Simulation summary

formula	space group	theory	result	measured
Hf2ZrSSe5	Cm	r2SCAN+D3(BJ)	lattice constant a 19.41 Å; lattice constant b 3.739 Å; lattice constant c 6.153 Å; density 6.508 g/cm³; mean distance to the nearest neighbour 2.619 Å; β of the conventional cell 90.16 °	-
PtTe	R-3m	SevenNet-l3i5 (machine-learned potential)	volume 24 Å³ per atom	volume = 22.65 Å³/atom (diffraction)